half-Heusler YNiBi (F-43m): theory against experiment

Lattice constant a: calculated: r²SCAN 6.45 Å; GGA-PBE 6.483 Å; GGA-PBEsol 6.39 Å | expt.: 6.412 Å (polycrystal)